formula	space group	case	theory	calculated largest eigenvalue gap in the neighborhood of the Fermi level [eV]	calculated HOMO-LUMO energy gap ΔE_HL [eV]	measured
orthorhombic Ga3AlP3As	Pmm2, no. 25	Zn substitutional on Al, 1 in every 4 substituted	mTASK	2.313	0.000	-
GaS	R-3m	Sc substituting for Ga, 1 in 14	rVV10	0.803	0.803	GaS (3-layer polytype, R-3m): band gap = 2.55 eV (film, room-temperature photoluminescence)